At the HISS level, Hf substituting for Lu in LuPdSn in P31m (1 in 9) shows a D(E) averaged from about 0.4 eV below to about 0.4 eV above EF of 0.267 states/eV per atom.
According to rVV10, a neutral Y antisite on the Au site in tetragonal Y4AuAg3 in P4/mmm (32-atom supercell) has a D(E) averaged from about 0.4 eV below to about 0.4 eV above EF of 1.005 states/eV per atom.
At the DFT-r2SCAN level, a neutral Se vacancy (site 4 of 5) in Ti3Se5 in P-1 (32-atom cell) shows a D(E) averaged from about 0.4 eV below to about 0.4 eV above EF of 0.710 states/eV per atom.
According to DFT-PBEsol, V substituting for Pt in FePt2Ni in P4/mmm (1 in 16) (remark: doubtful) has a D(E) averaged from about 0.4 eV below to about 0.4 eV above EF of 0.949 states/eV per atom, a spin polarisation near the Fermi level of -48.68 %, a total spin magnetic moment of the cell of 33.36 μB and a highest spin moment of any atom of 3.124 μB.
At the DFT-PBEsol level, B replacing C (site 4 of 4) in rhombohedral Hf3Ta4C7 in R-3m (with 14.3% boron) shows a D(E) averaged from about 0.4 eV below to about 0.4 eV above EF of 0.259 states/eV per atom.
According to DFT-PBEsol, the neutral P self-interstitial in rhombohedral LaHfP2 in R-3m (28-atom supercell) has a D(E) averaged from about 0.4 eV below to about 0.4 eV above EF of 0.365 states/eV per atom.
According to optB88-vdW, a neutral Si antisite on the Ge site in monoclinic Si4C3Ge in Pm (32-atom supercell) has a D(E) averaged from about 0.4 eV below to about 0.4 eV above EF of 0.095 states/eV per atom.
According to DFT-r2SCAN, neutral C in an interstitial position in monoclinic Co3Ni4Al7 in Pm (28-atom supercell) has a D(E) averaged from about 0.4 eV below to about 0.4 eV above EF of 0.460 states/eV per atom.
According to DFT-HSE06, orthorhombic ScTiN in Pnma has a D(E) averaged from about 0.4 eV below to about 0.4 eV above EF of 0.511 states/eV per atom.
At the DFT-PBEsol level, triclinic FeAu2Ag6 in P-1 shows a D(E) averaged from about 0.4 eV below to about 0.4 eV above EF of 0.579 states/eV per atom, a spin polarisation near the Fermi level of -52.92 % and a highest spin moment of any atom of 3.114 μB.
At the N12 level, trigonal ZrPtSe2Te2 in P3m1 shows a D(E) averaged from about 0.4 eV below to about 0.4 eV above EF of 0.348 states/eV per atom.
According to MS-PBEl, Cl replacing Te (site 2 of 2) in trigonal Ta2MoSe4Te2 in P3m1 (on 1 of 8 sublattice sites) (remark: doubtful: the cells may differ in a second way, such as a distortion that only some of them made, so their differences needn't come from the stated change) has a D(E) averaged from about 0.4 eV below to about 0.4 eV above EF of 0.526 states/eV per atom.
According to rev-vdW-DF2, Sb substituting for Te in TaPt2Se5Te in Cm (1 in 6) (remark: doubtful: the cells may differ in a second way, such as a distortion that only some of them made, so their differences needn't come from the stated change) has a D(E) averaged from about 0.4 eV below to about 0.4 eV above EF of 0.252 states/eV per atom.
According to r2SCAN+rVV10, the neutral C vacancy (site 2 of 3) in orthorhombic silicon carbide (SiC) in Imm2 (30-atom supercell) has a D(E) averaged from about 0.4 eV below to about 0.4 eV above EF of 0.120 states/eV per atom.
According to HISS, hexagonal Fe6InGaB in P-6 has a D(E) averaged from about 0.4 eV below to about 0.4 eV above EF of 0.194 states/eV per atom, a spin polarisation near the Fermi level of -23.55 % and a highest spin moment of any atom of 2.987 μB.
According to DFT (LDA), a neutral Co antisite on the Cu site in tetragonal CuCoAs in P4/nmm (24-atom supercell) has a D(E) averaged from about 0.4 eV below to about 0.4 eV above EF of 0.668 states/eV per atom, a total spin magnetic moment of the cell of 0.001 μB and a highest spin moment of any atom of 0.000 μB.
At the AM05 level, Sc replacing vanadium in D022 vanadium trialuminide (on 1 of 9 sublattice sites) shows a D(E) averaged from about 0.4 eV below to about 0.4 eV above EF of 0.343 states/eV per atom.
According to DFT-PBEsol, Ca2LaAl9 in C2/m has a D(E) averaged from about 0.4 eV below to about 0.4 eV above EF of 0.448 states/eV per atom.
According to DFT-r2SCAN, monoclinic Ta7Se12 in C2/m has a D(E) averaged from about 0.4 eV below to about 0.4 eV above EF of 0.458 states/eV per atom.
According to DFT-r2SCAN, neutral O in an interstitial position in monoclinic Pt5Ag7 in Pm (36-atom supercell) has a D(E) averaged from about 0.4 eV below to about 0.4 eV above EF of 0.449 states/eV per atom.
When LaFe4Cu3O12 (Im-3) is measured, the ordered moment is 4.03 μB (for Fe, 50 K, neutron powder diffraction). At the DFT-PBEsol level, A-site-ordered perovskite LaFe4Cu3O12 shows a D(E) averaged from about 0.4 eV below to about 0.4 eV above EF of 0.569 states/eV per atom, a spin polarisation near the Fermi level of -23.69 % and a highest spin moment of any atom of 2.272 μB.
At the DFT-HSE06 level, PdCo2Sn4 in P-1 shows a D(E) averaged from about 0.4 eV below to about 0.4 eV above EF of 0.406 states/eV per atom.
At the DFT-HSE06 level, monoclinic ScTiPd3Au4 in Cm shows a D(E) averaged from about 0.4 eV below to about 0.4 eV above EF of 0.377 states/eV per atom and a formation energy referenced to the C2/m phases of Sc2Pd3Au4 and Ti2Pd3Au4 of 4.347 meV atom⁻¹.
According to DFT-HSE06, trigonal HfTaNbN3 in P3m1 has a D(E) averaged from about 0.4 eV below to about 0.4 eV above EF of 0.213 states/eV per atom.
According to HSE12, orthorhombic In5Al in Cmmm (remark: doubtful) has a D(E) averaged from about 0.4 eV below to about 0.4 eV above EF of 0.404 states/eV per atom.
At the DFT-r2SCAN level, orthorhombic Al4NP2Sb in Pmm2 shows a D(E) averaged from about 0.4 eV below to about 0.4 eV above EF of 0.082 states/eV per atom.
At the r2SCAN+SOC level, Re substituting for Si in Nb5Si3 in P63/mcm (1 in 12) shows a D(E) averaged from about 0.4 eV below to about 0.4 eV above EF of 0.652 states/eV per atom.
At the DFT-PBEsol level, Cr substituting for Fe in Fe3Te8 in R-3 (1 in 9) shows a D(E) averaged from about 0.4 eV below to about 0.4 eV above EF of 0.700 states/eV per atom, a spin polarisation near the Fermi level of -26.91 %, a total spin magnetic moment of the cell of 7.139 μB and a highest spin moment of any atom of 2.756 μB.
According to DFT-PBEsol, the neutral Pt vacancy (site 1 of 4) in tetragonal Ti2Pt9Ge in P4/mmm (24-atom supercell) (remark: doubtful: the average over energy may be far from the value at the Fermi level itself, and can even change the other way) has a D(E) averaged from about 0.4 eV below to about 0.4 eV above EF of 0.514 states/eV per atom.
According to DFT-r2SCAN, neutral O in an interstitial position in tetragonal CuAl4 in I4/mmm (25-atom supercell) (remark: doubtful: the k-mesh, or the interpolation on it, may be too coarse) has a D(E) averaged from about 0.4 eV below to about 0.4 eV above EF of 0.296 states/eV per atom.
According to vdW-DF2, Cd replacing Nb (site 3 of 3) in tetragonal BaNb7O9 in P4/mmm (with 14.3% cadmium) has a D(E) averaged from about 0.4 eV below to about 0.4 eV above EF of 0.373 states/eV per atom.
At the r2SCAN+SOC level, a neutral Ga vacancy in Zr4AuGaN2 in P-6m2 (32-atom cell) shows a D(E) averaged from about 0.4 eV below to about 0.4 eV above EF of 0.513 states/eV per atom.